Calculated properties

When CoRuP (space group P4/nmm, No. 129) is calculated with DFT (r2SCAN), the volume is 12.6 Å³/atom.
We ran r2SCAN+rVV10 on CsCrCl3 (space group Pbcn) and found that its volume is 27.3 Å³/atom. Experiment gives CsCrCl3 (P63mc) a volume of 28.38 Å³/atom (diffraction).
When Rb$_{2}$TlVO$_{4}$ (space group Imm2, No. 44) is calculated with DFT (r2SCAN), the volume is 20.3 Å³/atom.
We ran DFT (r2SCAN) on BaZnTl (space group P6$_{3}$/mmc, No. 194) and found that its volume is 31.3 Å³/atom.
When ferric fluoride (FeF$_{3}$) (space group Immm, No. 71) is calculated with PBE+U, the volume is 20.2 Å³/atom. As measured, FeF3 (R-3c) has a volume of 12.98 Å³/atom (diffraction).
We ran DFT-PBE on plumbous iodide (PbI$_{2}$) (space group Cmce, No. 64) and found that its volume is 50.5 Å³/atom. Experiment gives PbI2 (R-3m) a volume of 41.84 Å³/atom (diffraction).
We ran DFT (r2SCAN) on MgMn3As2 (space group P-4m2) and found that its volume is 16.9 Å³/atom.
We ran DFT (r2SCAN) on Ni$_{4}$As$_{5}$Se$_{3}$ (space group R3, No. 146) and found that its volume is 16.4 Å³/atom.
We ran r2SCAN+U+rVV10 on RbMnTiO$_{4}$ (space group P2$_{1}$/m, No. 11) and found that its volume is 13.7 Å³/atom.
We ran DFT (r2SCAN) on CsHSO4 (space group P1) and found that its volume is 17.2 Å³/atom. As measured, CsHSO4 (P21/c) has a volume of 16.31 Å³/atom (diffraction).
When strontium magnesium tungstate (Sr$_{2}$MgWO$_{6}$) (space group P2$_{1}$/c, No. 14) is calculated with DFT (r2SCAN), the volume is 12.4 Å³/atom.
When silver(I) metaphosphate (AgPO$_{3}$) (space group I4$_{1}$, No. 80) is calculated with DFT-PBE, the volume is 28.2 Å³/atom. Experimentally, AgPO3 (P21/c) has a volume of 13.11 Å³/atom (diffraction).